DFT results

Within r2SCAN, Ag2InGa (P4/mmm) is found to have a volume of 18.8 Å³ per atom.

As measured, HfTiTe4 (P2/m) has c = 6.578 Å (X-ray diffraction, on the paper's own axes). HfTiTe4 (P2/m) (at 1.5 GPa) was studied in r2SCAN+D3(BJ), where its lattice constant a equals 6.477 Å, its lattice constant b equals 3.834 Å, its lattice constant c equals 6.660 Å, its density equals 7.397 g/cm³, its mean distance to the nearest neighbour equals 2.785 Å and its shortest distance from Ti to its first shell of neighbours equals 2.770 Å.